crystal & space group & system & method & calculated Eg (direct) [eV] & expt. \\
\hline
SnZrGe2Si2N8 & Pm & +3% biaxial strain parallel to (010) & r2SCANh & 2.461 & - \\
BiScO3 & R3c & - & DFT-HSE06 & 4.319 & - \\
NbSe2Br2 & C2/m & - & HSE06@PBE & 1.274 & - \\
monoclinic HfO2 & P21/c & - & HSE06@PBE & 5.854 & smallest direct gap 5.61 eV (monoclinic, powder, 300 K, diffuse reflectance) \\
SiO2 & I41/amd & at p = 8 GPa & DFT-r2SCAN & 8.004 & SiO2 (P42/mnm) at ambient pressure: optical gap 8.75 eV (single crystal, 290 K, optical absorption threshold) \\
MgVAsO6 & Cm & under uniaxial strain of -0.75% in the [001] direction & DFT-PBEsol & 2.235 & - \\
antifluorite Rb2S & Fm-3m & - & AM05 & 2.421 & - \\
Y4AsO4Cl & P2/m & +1% uniaxial strain along [010], other dimensions held & PBE0@PBE & 2.746 & - \\
α-cristobalite AlPO4 & - & - & PBE0@PBE & 8.140 & - \\
AlBa2NbO6 & P4/mmm & - & HSE06@PBE & 2.738 & - \\
1T-HfS2 & P-3m1 & +1.6% (0001) biaxial strain, out-of-plane dimension fixed & GW (G₀W₀@LDA) & 2.940 & - \\
CdZnS2 & R3m & [11-20], [1-100] shear strain component = +3.38% & mBJ & 2.755 & - \\